Calculations on Na2LiRuF6 (P21/c) with DFT-r2SCAN yield a volume per atom of 11.3 Å³/atom.
Calculations on BaTcO4Br (C2/m) with r2SCAN+rVV10 yield a volume per atom of 23.1 Å³/atom.
Calculations on La3RhPt (P21/m) with DFT-r2SCAN yield a volume per atom of 29.4 Å³/atom.
Calculations on ZnCoO3 (P-1) with r2SCAN+U yield a volume per atom of 9.4 Å³/atom.
Calculations on CsRbSnCl4 (I4mm) with r2SCAN+rVV10 yield a volume per atom of 36.0 Å³/atom.
Calculations on SnTaV2O8 (Cmmm) with r2SCAN+U yield a volume per atom of 11.0 Å³/atom.
With r2SCAN+rVV10, we obtain for cubic Cs2KGdI6 (Fm-3m, cubic) a volume per atom of 49.5 Å³/atom.
With DFT-r2SCAN, we obtain for Ca2Ag2F7 (C2/m) a volume per atom of 18.7 Å³/atom.
Calculations on orthorhombic La2Pt3Al5 (Ibam, orthorhombic) with DFT-r2SCAN yield a volume per atom of 19.6 Å³/atom.
Calculations on monoclinic CsCu(SO4)2 (C2/m, monoclinic) with DFT-r2SCAN yield a volume per atom of 14.8 Å³/atom.
Calculations on monoclinic BiGa2AlSe6 (C2/c, monoclinic) with r2SCAN+rVV10 yield a volume per atom of 28.5 Å³/atom.
Calculations on TlYCrCl6 (C2) with r2SCAN+U+rVV10 yield a volume per atom of 29.4 Å³/atom.
Calculations on monoclinic C8H8F4I2N2 (P21/c, monoclinic) with r2SCAN+rVV10 yield a volume per atom of 12.7 Å³/atom. In experiments on it, the volume is 13.28 Å³/atom (90 K, diffraction).
Calculations on orthorhombic IrPtSi2 (Pmc21, orthorhombic) with DFT-r2SCAN yield a volume per atom of 14.6 Å³/atom.
Calculations on tetragonal Rb2NbBr2Cl4 (I4/mmm, tetragonal) with r2SCAN+rVV10 yield a volume per atom of 29.1 Å³/atom.
Calculations on cubic Sr2ZnIn (Fm-3m, cubic) with DFT-r2SCAN yield a volume per atom of 31.7 Å³/atom.